Calculated properties

Crystal, Space group, Case, Functional, Remark, Result, measured
beta-trilithium phosphate, -, -, PET-MAD-S 1.6 (machine-learned potential), -, V/N 9.6 A^3/atom, volume 9.72 Å³/atom (diffraction)
TaCu, R-3m, -, DFT-PBEsol, -, "near-Fermi-level density of states (DOS, window half-width ≈ 0.2 eV) 0.761 states/eV per atom; ⟨vF⟩ 5.420 10⁵ m/s", -
Ga1 In3 Se4, "P3m1, no. 156", [0001] axis strained uniaxially by -0.5%, DFT (LDA), -, calculated minimum direct band gap 0.210 eV, -
Co1 Ni1 Si4, "R-3m, no. 166", [0001] axis strained uniaxially by +3%, GFN1-xTB (tight binding), -, elastic strain energy 4.728 meV/atom; uniaxial stress (tension positive) 3.048 GPa, -
Sc2InN3, C2/m, C2/m order with 39% unlike pairs, SevenNet-l3i5 (machine-learned potential), -, ΔE relative to the C2/m ordered structure (44% unlike pairs) -3.856 meV/atom, -
Al1 As2 Ga2 Sb1, "Cm, no. 8", [001] axis strained uniaxially by -2.25%, DFT-PBE, -, elastic strain energy 2.808 meV/atom; uniaxial stress (tension positive) -1.436 GPa, -
As2 Ga5 P3, "R3m, no. 160", -, DFT-PBE, -, E_form -0.38 eV/atom, -
Cu3 Pt1, "Imm2, no. 44", -, DFT (LDA), -, "near-Fermi-level density of states (DOS, window half-width ≈ 0.2 eV) 0.404 states/eV per atom; ⟨vF⟩ 6.218 10⁵ m/s", -
4H-silicon carbide, "P6_3mc, no. 186", [0001] axis strained uniaxially by -3%, PET-MAD-S 1.6+D3(BJ) (machine-learned potential), -, V/N 10.0 A^3/atom, unstrained SiC (R3m): volume 10.35 Å³/atom (diffraction)
Mo1 S4 Se2 W2, -, "atomically thin sheet, +1.5% in-plane biaxial strain", GFN1-xTB (tight binding), -, elastic strain energy 5.103 meV/atom; mean in-plane 2D stress (positive = tensile) 1.731 N/m, -
S4 Se2 Zr3, "P-1, no. 2", -, DFT-PBEsol, -, directionally averaged hole effective mass (harmonic mean) 0.681 m_e, -
L12 Fe3Ga, "Pm-3m, no. 221", [001] axis strained uniaxially by -0.8%, DFT-PBE, -, calculated density 8.068 g/cm3; average nearest-neighbor distance ⟨dNN⟩ 2.580 Å; minimum distance from Ga to its nearest neighbors 2.580 Å; largest Ga–ligand distance in the first coordination shell 2.595 Å; average transverse strain 0.371 %, -
Se4 Sn1 W1, "P-6m2, no. 187", under biaxial strain of +1.2% in the (0001) plane, DFT (LDA), doubtful, elastic strain energy 3.014 meV/atom, -
silicon dioxide, "P6_222, no. 180", "+3% (0001) biaxial strain, out-of-plane dimension fixed", HSE06@PBE, -, calculated energy band gap 7.05 eV, "unstrained SiO2 (amorphous, fused silica): band gap 9.0 eV (298 K)"
B1 In2 N4 Y1, "I4/mmm, no. 139", -, PET-OMAD-S (machine-learned potential), without LO-TO splitting, maximum zone-center phonon frequency (no LO-TO splitting) 963 1/cm, -
Ga1 N5 Sc2 Y2, "R3m, no. 160", at the lattice parameters of Y2Sc2InN5, DFT-PBEsol, -, average nearest-neighbor distance ⟨dNN⟩ 2.313 Å; mean Ga-site bond distance (CN = 6) 2.256 Å, -